DFT results

We ran MEAM (force field) on wurtzite AlN (+1% biaxial strain in the (10-10) plane) and found that its strain energy per atom is 1.944 meV per atom and its average in-plane stress (tensile positive) is 2.964 GPa. Measurements on unstrained FePt3 (Pm-3m) find a volume of 14.42 Å³/atom (diffraction). We ran SevenNet-l3i5 (machine-learned potential) on tetragonal FePt$_{3}$ (P4/mmm) (+0.5% biaxial strain in the (001) plane) and found that its atomic volume is 15 Å³ per atom. When trigonal Cd$_{2}$BeS$_{2}$Se (P3m1) is calculated with PET-OMat-S (machine-learned potential) (remark: without LO-TO splitting), the maximum zone-center phonon frequency (no LO-TO splitting) is 528 cm^-1. We ran DFT (r2SCAN) on rhombohedral TaNb$_{3}$VN$_{5}$ (R3m) (at 8 GPa) and found that its electronic DOS in a window of about ±0.2 eV centered on the Fermi energy is 0.512 states/eV per atom. When rhombohedral Rh$_{3}$Pb$_{2}$S$_{2}$ (R$\bar{3}$m) (-1% biaxial strain in the (0001) plane) is calculated with DFT (LDA), the electronic DOS in a window of about ±0.2 eV centered on the Fermi energy is 0.484 states/eV per atom, the strain energy per atom is 2.274 meV per atom and the average in-plane stress (tensile positive) is -2.368 GPa. We ran r²SCAN+D3(BJ) on orthorhombic K$_{2}$CuAs (Cmcm) and found that its average electron effective mass is 0.35 mₑ. When tetragonal ordered MgS$_{0.5}$Se$_{0.5}$ (P4/mmm) (+1.5% uniaxial strain along [110]) is calculated with DFT (r2SCAN), the calculated minimum direct energy gap is 2.813 eV. When BaSrTi2O6 (I4mm) (-1.2% biaxial strain in the (001) plane) is calculated with GLLB-SC (remark: doubtful), the m$_{h}$* (harmonic average over directions) is 1.706 mₑ. We ran DFT (PBEsol) on WMoO6 (Pmm2) (+2.25% shear strain between [010] and [100]) and found that its calculated minimum direct energy gap is 0.564 eV. As measured, In2O3 (R-3c) has a band gap of 3.0 eV (corundum type, approximate). When rhombohedral In$_{2}$O$_{3}$ is calculated with HSE06@PBE, the calculated bandgap energy is 2.7 eV. We ran DFT (LDA) on orthorhombic FeNiB$_{2}$ (Pmn2$_{1}$) (remark: doubtful) and found that its electronic DOS in a window of about ±0.2 eV centered on the Fermi energy is 0.392 states/eV per atom. We ran WC on a nanosheet of WTaS$_{3}$Te and found that its calculated bandgap energy is 0.0 eV. When triclinic HgV$_{2}$P$_{4}$O$_{14}$ (P$\bar{1}$) (-3% biaxial strain in the (010) plane) is calculated with r²SCANh, the largest on-site spin moment is 1.845 Bohr magnetons. We ran DFT (PBEsol) on Mg2Zn2S3Se (P3m1) and found that its average electron effective mass is 0.18 mₑ. When monoclinic InGa$_{4}$PAs$_{4}$ (Cm) is calculated with DFT (PBE), the formation enthalpy is -0.3 eV per atom. We ran DFT (r2SCAN) on orthorhombic Mg$_{6}$SeTe$_{5}$ (Cmmm) and found that its calculated bandgap energy is 1.1 eV. When orthorhombic KAgZrS$_{3}$ (Cmcm) is calculated with DFT (PBE), the calculated bandgap energy is 0.9 eV. When tetragonal Ba$_{2}$SnPbO$_{6}$ (P4/mmm) (at 2.5 GPa) is calculated with hybrid DFT (HSE06), the calculated minimum direct energy gap is 1.361 eV. We ran DFT (PBEsol) on orthorhombic SnSi$_{5}$Ge$_{6}$ (Pmm2) (-0.5% uniaxial strain along [100]) and found that its strain energy per atom is 0.255 meV per atom and its uniaxial stress (tension positive) is -0.663 GPa. We ran DFT (PBE) on orthorhombic LaBiTe$_{3}$ (Cmcm) and found that its formation enthalpy is -0.8 eV per atom. When hexagonal Ti$_{3}$Co$_{3}$GeSi$_{2}$ (P$\bar{6}$2m) (-1% uniaxial strain along [1-100]) is calculated with DFT (PBE), the atomic volume is 13 Å³ per atom. We ran DFT (PBE) on rhombohedral ordered In$_{0.25}$Al$_{0.75}$P (R3m) and found that its atomic volume is 22 Å³ per atom. Experimentally, CdSe2O5 (C2/c) has a = 8.024, b = 11.319, c = 6.02 Å (on the paper's own axes). We ran DFT (PBEsol) on monoclinic CdSe$_{2}$O$_{5}$ (C2/c) and found that its length of lattice vector a is 8.098 Å, its lattice constant b is 11.35 Å, its unit-cell parameter c is 5.919 Å, its density ρ is 4.849 g/cc, its average nearest-neighbor distance is 1.781 Å and its lattice angle β of the conventional cell is 118.1 °. We ran Stillinger-Weber (force field) on rhombohedral Zn$_{5}$SSe$_{2}$Te$_{2}$ (R3m) (-1.2% uniaxial strain along [11-20]) and found that its strain energy per atom is 1.261 meV per atom and its uniaxial stress (tension positive) is -1.363 GPa.